At the HSE level, zincblende boron phosphide (F-43m, no. 216) shows a theoretical band gap of 2.02 eV. Experiment gives it a band gap of 2.0 eV (adamantine, 300 K). At the r²SCAN level, the (11-20) surface of In4AlPAs4 (R3m) (8.6 Å film) (remark: doubtful: it includes the strain energy of another functional's geometry) shows a surface energy of 0.61 J m⁻². At the r²SCAN level, a Sb dopant on an Ir site in IrRuO4 (Cmmm, no. 65) (1 out of 4) (remark: doubtful: two programs disagree under PBEsol) shows a substitution energy of -1.65 eV. At the GGA-PBEsol level, CrTaHfN3 (010) (Imm2, no. 44) (6.5-Å-thick slab) shows an average nearest-neighbor distance of 2.092 Å, an extent of the slab's atomic coordinates along the surface normal of 4.595 Å and a smallest interatomic separation of 2.017 Å. At the HSEsol level, a 2D slab of WSSe (P-3m1, no. 164) (thickness of 4 layers) shows a theoretical band gap of 1.32 eV. As measured, WSSe (P3m1) has an optical gap of 1.89 eV (film, 1 layer, 4 K, reflectance contrast and photoluminescence). According to GGA-PBEsol, the (010) surface of TiNbSi2 (Immm) (6.7 Å film) has a surface energy of 1.53 J m⁻². At the GGA-PBE level, ordered Si0.875Ge0.125 (Cm, no. 8) shows a theoretical widest gap in the density of states around E_F of 0.412 eV and a theoretical electronic gap between occupied and empty levels of 0.412 eV. According to GGA-PBE, CoFe4 (R-3m, no. 166) has a unit-cell parameter a of 4.027 Å, a lattice parameter c of 12.34 Å, a density of 8.115 g cm⁻³, an average nearest-neighbor distance of 2.454 Å and a smallest interatomic separation of 2.447 Å. According to DFT-LDA, GaCo3Ti2 (P63/mmc, no. 194) has a density of electronic states g(E) within roughly 0.4 eV on either side of the Fermi level of 1.274 states/eV per atom. At the GGA-PBEsol level, rocksalt calcium sulfide (110) (Fm-3m, no. 225) (10.0-Å-thick slab) shows an ionisation energy of 4.32 eV. At the GGA-PBE level, the (100) surface of Al3As2Bi (I-4m2) (10.4 Å film) shows an ionisation energy of 4.53 eV. At the rev-vdW-DF2 level, GeSb2SeTe3 (R3m, no. 160) shows an E_form of -0.13 eV per atom. At the GGA-PBE level, alpha-Al2O3 (R-3c) shows a Hill shear modulus of 146.6 GPa, a VRH-averaged elastic modulus E of 363.2 GPa, an elastic stiffness constant C11 of 450.8 GPa, an elastic stiffness constant C12 of 149.1 GPa, an elastic stiffness constant C13 of 107.4 GPa and an elastic stiffness constant C33 of 453.6 GPa. As measured, it has a shear modulus of 163 GPa (ceramic, pore-free), a Young's modulus of 370 GPa (ceramic, sintered), a C11 of 497 GPa (corundum, 298 K), a C12 of 163 GPa (sapphire, single crystal), a C13 of 116 GPa (trigonal (rhombohedral), single crystal) and a C33 of 502 GPa (corundum, single crystal, adiabatic). At the optB88-vdW level, the (010) surface of TiPdSi2 (Pmc21) (9.5 Å film) shows a density of electronic states g(E) within roughly 0.2 eV on either side of the Fermi level of 0.544 states/eV per atom. According to r²SCAN, SnPtCdLi (110) (F-43m, no. 216) (4.6-Å-thick slab) (remark: doubtful) has a density of electronic states g(E) within roughly 0.2 eV on either side of the Fermi level of 0.391 states/eV per atom. According to DFT-LDA, AlGa4InN6 (010) (Cm, no. 8) (4.9-Å-thick slab) has a conduction band minimum below the vacuum level of 4.65 eV.